Simulation summary

Sn3Si5C4Ge4 (space group P3m1), at 10 GPa; PBEsol; average volume per atom 16.1 A^3/atom
rock-salt CsCl (space group Fm-3m); PET-OMAD-S (machine-learned potential); average volume per atom 40.9 A^3/atom [measured: volume = 43.24 Å³/atom (diffraction)]
CHfN₂Ti₂ (space group C2/c); PET-MAD-S 1.6 (machine-learned potential); average volume per atom 10.6 A^3/atom
In2GaAlN4 (space group P3m1); PBEsol; average volume per atom 13.2 A^3/atom